DFT results

When hexagonal Al1 In1 O3 (P63/mmc) is calculated with a calculation of effective masses (r2SCAN on HSE06's structure, without spin-orbit coupling), the DOS effective mass of electrons m_de is 0.30 m₀, the hole DOS mass is 6.21 m₀, the average effective mass of holes is 2.01 m₀, the minimum interband spacing to the next-higher band over near-edge electron states is 1.46 eV, the lightest principal electron mass is 0.30 m₀ and the maximum directional electron effective mass is 0.31 m₀.
When trigonal Ba1 Te8 Zr4 (P-3m1) is calculated with r2SCAN+rVV10, the V/N is 37 Å^3/atom.
We ran DFT-PBEsol on the (01-15) surface of LiNbO3-type ZnSnO3 (R3c) (remark: may be polar) and found that its surface formation energy is 1.5 J m⁻².
We ran DFT-r2SCAN on rhombohedral B6 Co12 Pa1 (R-3m) and found that its V/N is 10 Å^3/atom.
We ran r2SCAN+rVV10 on the (111) facet of cubic Os1 Pt1 Sc2 (Fm-3m) and found that its work function φ is 3.8 eV.
When tetragonal Ag1 Cd2 Ga1 O4 (I-42m) is calculated with DFT-HSE06, the calculated direct gap E_g^dir is 1.26 eV, the calculated electronic band gap E_g with SOC included is 1.09 eV, the volumetric mass density is 6.47 g cm⁻³ and the E_hull (compound itself excluded from the hull) is 28 meV atom⁻¹.
We ran DFT-r2SCAN on the (10-1) facet of monoclinic Mg3 Ni1 Si3 (C2/m) (without spin polarization) and found that its surface formation energy is 1.0 J m⁻².
We ran DFT-r2SCAN on the (100) facet of Si (elemental silicon) and found that its surface formation energy is 1.5 J m⁻². Experimentally, it has a surface energy of 1.36 J/m² (diamond, single crystal, (100) face).
When rhombohedral Ba1 Pb3 Te4 (R-3m) is calculated with r2SCAN+rVV10, the net magnetic moment μ is 0.0 μB/atom.
We ran r2SCAN+U on tetragonal Ca1 O2 V1 (I41/amd) and found that its maximum magnetic moment on an individual atom is 2.21 μ_B, its magnetization is 0.00 T and its magnetic energy difference ΔE = E_other − E_FM (lowest-energy other order) is -109 meV per magnetic atom.
We ran strained cells' levels (r2SCAN, without spin-orbit coupling) on orthorhombic In4Se3 (tetraindium triselenide) (Pnnm) and found that its conduction-band deformation potential is 2.5 eV.
When tetragonal Ba1 O5 Pd1 Y2 (P4/mbm) is calculated with DFT-r2SCAN, the V/N is 14 Å^3/atom. In experiments on Ba1 O5 Pd1 Y2 (P4/mbm), the volume is 13.78 Å³/atom (diffraction).